Calculated properties

Within PBE+U, K2 La2 Mn3 O10 (I4/mmm, #139) is found to have a largest local magnetic moment (spin contribution) of 3.300 μB.
Within HSE06, BFO (R3c, #161) (spins ferromagnetic) is found to have a largest local magnetic moment (spin contribution) of 4.010 μB. When BiFeO3 (R3c) is measured, the ordered moment is 3.8 μB (for Fe, approximate).
Fe2 Mn1 O6 Rb5 (I4̄2d, #122) was studied in PBE+U, where its largest local magnetic moment (spin contribution) equals 4.330 μB.
Within PBE+U, Cr1 O6 Se1 Y1 (P3̄1c, #163) is found to have a largest local magnetic moment (spin contribution) of 2.890 μB.
α-quartz-type ferric phosphate was studied in optB88-vdW (remark: not the ground state), where its largest local magnetic moment (spin contribution) equals 3.979 μB. Experimentally, FePO4 (Pnma) has an ordered moment of 4.15 μB (for Fe, at 2 K, by neutron diffraction, on a powder).
Within PBE, InFe2GaO6 (P-3m1) (+1.5% biaxial strain in the (10-10) plane, other dimensions held) is found to have a largest local magnetic moment (spin contribution) of 3.643 μB, a strain energy of 4.710 meV atom⁻¹ and a mean in-plane normal stress in the tension-positive convention of 4.464 GPa.
Cu3 Ni9 O16 (P4̄m2, #115) was studied in r2SCAN, where its largest local magnetic moment (spin contribution) equals 1.750 μB.
Within PBE+U, Ag1 Ca1 F6 Ni1 (P3̄1c, #163) is found to have a largest local magnetic moment (spin contribution) of 1.840 μB.